DFT results

According to vdW-DF-C09, Cu2InGaO4 (P-3m1) has an energy of formation of -1.3 eV per atom. According to GGA-PBE, YPdInO4 (I4mm) has an energy of formation of -1.8 eV per atom. According to MACE-MPA-0 (machine-learned potential), hexagonal MoCr6Co (No. 187) has an energy of formation of 0.4 eV per atom. According to GGA-PBE, orthorhombic Ca2OF2 (No. 65) (remark: doubtful: it includes the strain energy of another functional's geometry) has an energy of formation of -3.2 eV per atom. At the GGA-PBE level, rhombohedral Ga2PAs (No. 160) (R3m chemical order, 38% hetero-pairs) shows an energy of formation of -0.3 eV per atom. At the GGA-PBE level, monoclinic YAl3O6 (No. 12) shows an energy of formation of -3.1 eV per atom. At the MACE-MPA-0 (machine-learned potential) level, Na2Bi2S3Se (Imm2) shows an energy of formation of -0.7 eV per atom. At the LDA level, Co2IrPd2Si5 (P4mm) (remark: doubtful: it includes the strain energy of another functional's geometry) shows an energy of formation of -0.4 eV per atom. In experiments on LiNO3 (R-3c), the formation enthalpy is -483.1 kJ/mol, or -1.001 eV/atom (298 K). According to PBE+D3(BJ), LiNO3 (R3m) has an energy of formation of -0.9 eV per atom. At the GGA-PBE level, Li2SrTa2Se7 (I4/mmm) (remark: doubtful: it includes the strain energy of another functional's geometry) shows an energy of formation of -0.9 eV per atom. According to GGA-PBEsol, trigonal GaScN2 (No. 164) has an energy of formation of -1.1 eV per atom. According to MACE-MPA-0 (machine-learned potential), orthorhombic Cr2SeTe (No. 31) has an energy of formation of -0.1 eV per atom. According to GGA-PBEsol, hexagonal NaScNi4Si2 (No. 187) has an energy of formation of -0.5 eV per atom. According to GGA-PBE, rhombohedral Ge5Si9 (No. 160) has an energy of formation of 0.0 eV per atom. At the GGA-PBEsol level, orthorhombic ZrHfTi2Si4 (No. 47) shows an energy of formation of -0.6 eV per atom. According to MACE-MPA-0+D3(BJ) (machine-learned potential), tetragonal PbAs2Nb2O9 (No. 139) has an energy of formation of -1.9 eV per atom. When CuAu (P4/mmm) is measured, the formation enthalpy is -18 kJ/mol. According to PET-OMAD-S (machine-learned potential), cubic CuAu (No. 221) has an energy of formation of 0.0 eV per atom. According to revTPSS, trigonal Hg2SeTe (No. 156) has an energy of formation of -0.1 eV per atom. At the SevenNet-0+D3(BJ) (machine-learned potential) level, cubic Li3SrScTe4 (No. 215) shows an energy of formation of -1.0 eV per atom. According to AM05, TaSi3CGe3 (Pmm2) (remark: doubtful: it includes the strain energy of another functional's geometry) has an energy of formation of 0.2 eV per atom. According to MACE-MPA-0+D3(BJ) (machine-learned potential), orthorhombic Ti2N2O (No. 36) has an energy of formation of -1.9 eV per atom. At the PET-OMat-S (machine-learned potential) level, ScMn6Sn6 (P6/mmm) shows an energy of formation of -0.1 eV per atom. At the PET-OMAD-S (machine-learned potential) level, Zn6AlSn (R-3m) shows an energy of formation of 0.1 eV per atom. According to PBE+U, orthorhombic GdSeO3Cl (No. 62) has an energy of formation of -2.5 eV per atom.